Calculated properties

HfCo2Cu (P4/mmm), keeping the HfRh2Cu lattice by HSE06 => net magnetic moment μ 0.54 μB/atom
CaRuO4 (I41/a), (001) biaxial strain, ε = +1% by HSE06 => net magnetic moment μ 0.00 μB/atom
NbMnRuIr (F-43m) by LAK => net magnetic moment μ 1.22 μB/atom
LaCo2Ag (P4/mmm) by WC => net magnetic moment μ 0.34 μB/atom
CsGdS2 (P63/mmc) by LDA+U+SOC => net magnetic moment μ 1.73 μB/atom
GdNbO4 (P2/c) by HSE06 => net magnetic moment μ 1.17 μB/atom
TaVIr2O8 (Immm), (001) in-plane biaxial strain of +1%, no out-of-plane cell relaxation by HSE06 => net magnetic moment μ 0.00 μB/atom
AlCoRhNi (Pmmm) by PBEsol+SOC => net magnetic moment μ 0.50 μB/atom
YMnSi (P4/nmm) by r2SCAN+D3(BJ) => net magnetic moment μ 0.66 μB/atom
CaEr2S3 (P-3m1) by TASK => net magnetic moment μ 0.85 μB/atom
Mn2CoGa (F-43m) by PBEsol+SOC => net magnetic moment μ 1.82 μB/atom [experiment: saturation moment per atom 0.505 μB (polycrystal, SQUID magnetometry at 5 K in 5 T)]
Co4N (Pm-3m), +2.4% biaxial strain in the (001) plane, other dimensions held by LDA => net magnetic moment μ 1.23 μB/atom
TbY2AuZn2 (P-3m1) by HSE12 => net magnetic moment μ 1.07 μB/atom
PrSF (P4/nmm) by PBEsol => net magnetic moment μ 0.67 μB/atom
RbFeIrAs2 (I-4m2) by PBEsol => net magnetic moment μ 0.07 μB/atom
ScNb2Mn3 (P4/mmm), at 2 GPa by HSE06 (remark: doubtful: the run may have ended in a false, metastable or unconverged electronic or spin state) => net magnetic moment μ 0.57 μB/atom
TiCrNiAl (F-43m), -2.4% uniaxial strain along [001] by AM05 => net magnetic moment μ 0.27 μB/atom
GdTlS2 (R-3m) by TASK => net magnetic moment μ 1.75 μB/atom
L12 CrPt3 (Pm-3m), (110) biaxial strain, ε = +0.75% by r2SCAN+SOC => net magnetic moment μ 0.75 μB/atom [experiment: unstrained Cr0.25Pt0.75 (Pm-3m): saturation moment per atom 0.63 μB (spontaneous magnetization)]
Cr2WRh9 (P-3m1) by HISS (remark: doubtful: the cell isn't fully relaxed) => net magnetic moment μ 0.42 μB/atom
Fe3Si (Fm-3m), -1.6% uniaxial strain along [001] by MVS => net magnetic moment μ 1.79 μB/atom [experiment: unstrained Fe3Si (D0_3, Fm-3m): saturation moment per atom 1.15 μB (polycrystal, 300 K, MPMS magnetometry)]
Ni3Pd (Fmmm) by LDA => net magnetic moment μ 0.55 μB/atom [experiment: Ni0.75Pd0.25 (alloy, Fm-3m): saturation moment per atom 0.59 μB]
MoVTe4 (P-6m2), -3% uniaxial deformation along [1-100] by r2SCAN+rVV10 => net magnetic moment μ 0.17 μB/atom
Fe3GaSi2 (P6/mmm), (0001) biaxial strain, ε = -1.6% by HSE03 => net magnetic moment μ 0.00 μB/atom
MnFeNi10 (C2/m) by HSEsol => net magnetic moment μ 1.24 μB/atom
Mg2VTaN4 (P2/m) by vdW-DF-cx => net magnetic moment μ 0.18 μB/atom
MnCr7 (I4/mmm) by r2SCAN (remark: doubtful) => net magnetic moment μ 0.11 μB/atom
Tl2MnSnSe4 (I-42m), on the lattice of Tl2MnSnTe4 by HSE06 => net magnetic moment μ 0.00 μB/atom
FePt4 (I4/m) by PBEsol+SOC => net magnetic moment μ 0.76 μB/atom
BaMnSi (P4/nmm) by LDA => net magnetic moment μ 0.78 μB/atom
Lu6CoO12 (R-3) by HSE06 => net magnetic moment μ 0.16 μB/atom
CoPdNi4 (P3m1), -1.2% uniaxial strain along [11-20] by LDA => net magnetic moment μ 0.73 μB/atom